Calculated properties

Q: What does DFT (PBEsol) give for Mn7Ge (#225) (remark: doubtful)?
A: The net spin moment is 0.86 μ_B/atom.

Task: estimate the PET-OMat-S (machine-learned potential) result for TaTi5C2 (#6).
Answer: arithmetic mean of the Voigt and Reuss shear moduli 55.68 GPa, isotropic Young's modulus in the Voigt–Reuss–Hill (VRH) scheme 147.9 GPa, polycrystalline Poisson's ratio ν (Hill average) 0.328, speed of sound (longitudinal, polycrystalline) 5.882 km s⁻¹, v_t (polycrystal) 2.976 km s⁻¹ and Debye temperature Θ_D from the average sound velocity 405.7 K

Task: estimate the HSE06+D3(BJ) result for C5H6IN3O2 (#19).
Answer: calculated lowest direct bandgap 2.579 eV
Experiment gives C5H6IN3O2 (P212121) an optical gap of 2.53 eV (UV-Vis transmission cutoff).

Q: What does r2SCAN meta-GGA give for Cd4S2SeTe (#160)?
A: The calculated band-gap energy is 0.00 eV.

Task: estimate the MACE-MPA-0 (machine-learned potential) result for CaZn3In (#107) (+2% biaxial strain in the (100) plane).
Answer: E(ε) − E(0) 3.973 meV per atom and direction-averaged in-plane stress σ_ip (positive for tension) 1.449 GPa

Q: What does r2SCAN meta-GGA give for Ca2Hf2ZrO8 (#12)?
A: The mass per unit volume is 5.928 g/cm3, the mean nearest-neighbour distance is 2.106 Å, the unit-cell edge length a is 11.32 Å, the unit-cell edge length b is 6.431 Å, the length of lattice vector c is 5.415 Å and the β angle of the conventional unit cell is 111.1 degrees.

Q: What does r2SCAN meta-GGA give for Cr4MoN3 (P63/mmc) (remark: not the ground state; doubtful)?
A: The mass per unit volume is 6.832 g/cm3, the mean nearest-neighbour distance is 2.125 Å, the unit-cell edge length a is 2.880 Å, the length of lattice vector c is 23.42 Å and the average distance from the Mo site to its 12 nearest neighbors is 2.836 Å.

Q: What does DFT-LDA give for Mg5S3Te2 (Immm)?
A: The cell volume per atom is 20.6 Å³/atom.